First-principles data

| crystal | symmetry | case | theory | remark | cell volume per atom [Å^3/atom] | expt. |
|---|---|---|---|---|---|---|
| ZrCuP2 | P4/nmm, tetragonal | - | MS-B86bl | - | 15 | - |
| Ca4SbBr5 | C2/m, monoclinic | ε_[010] = +1.5%, uniaxial | DFT (PBEsol) | - | 33 | - |
| MnMo3Ga4 | P4/mmm | - | PET-OMat-S (machine-learned potential) | not the ground state | 15 | - |
| NiRu2Mo | P4/mmm, tetragonal | - | MACE-MPA-0 (machine-learned potential) | - | 13 | - |
| ordered GeSe0.75Te0.25 | R3m, rhombohedral | - | PET-MAD-S 1.6 (machine-learned potential) | - | 27 | - |
| Al3PtTi2 | P63/mmc, hexagonal | - | EAM (force field) | doubtful: it relaxed to a cell whose proportions differ from the given one's by over 8% | 17 | - |
| LiTaO3 (lithium tantalate) | Pnma, orthorhombic | - | PET-OMat-S (machine-learned potential) | - | 11 | LiTaO3 (R3c): volume = 10.57 Å³/atom (293 K, diffraction) |
| Rh4Co5Ni | P-6m2 | +3% uniaxial strain along [11-20] | DFT (PBEsol) | - | 12 | - |
| B1 rubidium fluoride | - | - | PET-OMAD-S+D3(BJ) (machine-learned potential) | - | 21 | volume = 22.43 Å³/atom (diffraction) |
| Sn2ZnMgP4O16 | C2/m, monoclinic | biaxial ε∥ = -1.5%, (001) plane | DFT (r2SCAN) | - | 11 | - |
| Fe5Sn | P4/mmm | - | r2SCAN+rVV10 | - | 13 | - |
| SnSbSe2 | P21/m | - | SevenNet-l3i5 (machine-learned potential) | - | 29 | - |
| MnRaTeO6 | P312, trigonal | under 6 GPa pressure | DFT (PBEsol) | - | 14 | - |
| HgBeGe2N4 | C222, orthorhombic | - | DFT (r2SCAN) | - | 16 | - |
| CrCuRb2I6 | P-3m1, trigonal | - | DFT (r2SCAN) | - | 38 | - |
| La6Ca3BC2Ge3 | C2/m, monoclinic | - | DFT (PBEsol) | - | 26 | - |